DFT results

1. NbO(AsO4) (space group P4/n): r2SCAN meta-GGA compression modulus 59 GPa
2. triclinic CuWO4 (space group P-1): r2SCAN+U maximum local moment m<sub>max</sub> 0.73 μ_B, magnetization 0.00 T, E(lowest non-FM order) − E(FM) -9 meV per magnetic atom [observed: ordered moment = 0.67 μB (triclinic cuproscheelite, for Cu)]
3. CaGe4O9 (space group C2): r2SCAN, averaged at 300 K, over all directions average effective mass of holes 8.65 m_0
4. AgCuGa2Te2Se2 (space group C2): DD-r2SCANH with spin-orbit coupling computed bandgap 1.05 eV
5. HfTa3N6 (space group P21/m): Meep, on r2SCAN polarization extinction ratio (PER) of the wire grid at 365 nm 21.0 dB, transmission of the wire grid at 365 nm 70 %
6. VPd6Al (space group P4/mmm): GGA-PBEsol V/N 14.1 Å^3/atom
7. barium vanadium oxide (Ba<sub>2</sub>VO<sub>4</sub>) (space group P2<sub>1</sub>/c): r2SCAN meta-GGA (remark: the magnetic order is undecided) net spin moment 0.14 Bohr magnetons per atom
8. iron boride (Fe<sub>5</sub>B<sub>2</sub>) (space group C2/c), (310) surface plane: r2SCAN meta-GGA surface formation energy 2.57 J m-2
9. silver indium gallium selenide (Ag<sub>2</sub>InGaSe<sub>4</sub>) (space group I-4): r2SCAN with the gap of HSE06, with independent particles n<sub>max</sub> at 1550 nm 2.75
10. Hf3TiO8 (space group I-42m): crystal optics for second-harmonic generation (r2SCAN's bands, shifted to HSE06's gap) short-wavelength phase-matching limit of the SHG output 306 nm, birefringence (λ = 1064 nm) 0.112, walk-off angle along the optimal phase-matching direction at 1064 nm 3.0 degrees
11. InSiS<sub>3</sub> (space group P-31m): HSE06, of the electrons alone, at long wavelengths double refraction 0.670, n 2.215
12. K<sub>3</sub>BiAs<sub>6</sub>Se<sub>12</sub> (space group P-3): r2SCAN+rVV10 r2SCAN-BTE κ<sub>l</sub> ∥ a at room temperature 0.60 W m-1 K-1, lattice thermal conductivity along the b axis at room temperature (BTE, r2SCAN) 0.60 W m-1 K-1, κ<sub>L</sub> along c at room temperature (r2SCAN-BTE) 0.32 W m-1 K-1, phonon mean free path at which the normalized cumulative κ<sub>L</sub> reaches 0.5 (BTE with r2SCAN, T = 300 K) 11.9 nm, r2SCAN-BTE orientationally averaged lattice thermal conductivity at room temperature in the isotopically pure limit 0.51 W m-1 K-1, 4ph scattering rate Γ<sub>4ph</sub> normalised by the total rate for heat-carrying modes at room temperature (BTE with r2SCAN force constants) 11.7 %
13. Ca-Pd-Ga compound Ca<sub>3</sub>Pd<sub>2</sub>Ga<sub>2</sub> (space group Pbcm): r2SCAN meta-GGA E<sub>p</sub>,mid/E<sub>p</sub>,max of the three principal plasma energies 0.68, planar-surface α<sub>s</sub> 36 %, T<sub>vis</sub> (daylight, 10 nm thick film) 34 %, localised surface plasmon Q factor (−ε<sub>1</sub>/ε<sub>2</sub>) for 633 nm light 0.66, reflectance (633 nm) 66 %, reflectance difference between polarizations at 633 nm 18 points
14. Mo6FeNi3N2 (space group P21): r2SCAN meta-GGA modulus of elasticity in shear 128 GPa, modulus of elasticity in tension 334 GPa
15. lanthanum bismuth telluride (LaBi<sub>3</sub>Te<sub>6</sub>) (space group P2<sub>1</sub>/m): derived from perturbation theory for the dielectric response (r2SCAN) highest principal index of refraction 4.04, mean Born dynamical charge on Bi 4.69 e
16. bismuth iron oxide (Bi<sub>3</sub>FeO<sub>7</sub>) (space group P2<sub>1</sub>): r2SCAN+U with the gap of HSE06, with independent particles extinction coefficient κ of the film at a wavelength of 365 nm 0.70, film refractive index at 365 nm 2.62
17. Sc<sub>2</sub>GeTe (space group R-3m): Eliashberg theory (on r2SCAN's linear response, with PBEsol's spin-orbit correction) r2SCAN electronic specific heat coefficient γ, including any spin-orbit correction 1.35 mJ/(mol K²), superconducting transition temperature from anisotropic Eliashberg theory in r2SCAN, including any correction for spin-orbit coupling 0.0 K, electron-phonon coupling parameter λ<sub>el</sub>-ph 0.10, isotropic Eliashberg T<sub>c</sub> 0.0 K, electron–phonon coupling constant times mean square phonon energy (r2SCAN, including any spin–orbit correction) 56 meV², Allen-Dynes logarithmic average frequency ω<sub>ln</sub> (r2SCAN, any SOC correction included) 19.6 meV
18. thortveitite-type In<sub>2</sub>Si<sub>2</sub>O<sub>7</sub>: r2SCAN meta-GGA net spin moment 0.00 Bohr magnetons per atom
19. AgIn<sub>2</sub>SbTe<sub>2</sub> (space group I-4m2), temperature: 300: Boltzmann equation in the hybrid HSE06 mean phonon thermal conductivity at room temperature from Boltzmann transport with the HSE06 hybrid functional 3.11 W m-1 K-1, phonon thermal conductivity κ<sub>ph</sub> in the direction where it is lowest, from the Boltzmann equation with HSE06 at room temperature 2.16 W m-1 K-1, ratio of largest to smallest principal lattice thermal conductivity at room temperature from the phonon Boltzmann equation at the HSE06 level 1.65, average phonon linewidth-to-frequency ratio at room temperature from the Boltzmann transport equation with HSE06 2.99 %
20. sodium magnesium tin telluride (Na<sub>2</sub>MgSnTe<sub>4</sub>) (space group C2), (100) surface plane: r2SCAN+rVV10 surface formation energy 0.35 J m-2
21. Mn<sub>2</sub>AlB<sub>2</sub> MAB phase (space group Cmmm), double counting: fixed, bands: r2scan, kelvin: 600, wavelength: 5000: r2SCAN+DMFT at 600 K with a fixed double counting band gap in the paramagnetic state (DMFT optics) 0.0 eV, reflectance at a wavelength of 5000 nm from dynamical mean-field theory 80 %, absorption coefficient at a wavelength of 5000 nm from dynamical mean-field theory 19.6 per μm, optical spectral weight ratio SW_DMFT/SW_band (0.5 eV cutoff) 85 %, solar absorptivity of the planar metal surface from dynamical mean-field theory 51.3 %, daylight transmittance of a 10 nm film of the metal from dynamical mean-field theory 30 % [observed: Mn2AlB2 (Cmmm): band gap = 0 eV (metallic, no gap)]
22. gallium nitride (GaN): HSE06 hybrid DFT maximum directional lattice thermal conductivity κ<sub>lat</sub> at room temperature (BTE with HSE06 force constants) 236.68 W m-1 K-1
23. yttrium gallium selenide (Y<sub>3</sub>GaSe<sub>2</sub>) (space group Immm): r2SCAN meta-GGA formation energy -1.66 eV/atom
24. AgCd<sub>2</sub>BS<sub>4</sub> (space group Pmn2<sub>1</sub>): r2SCAN meta-GGA D<sub>calc</sub> 4.75 g cm⁻³, energy above the convex hull of competing phases 22 meV per atom, cohesive energy (E<sub>coh</sub>) 3.45 eV/atom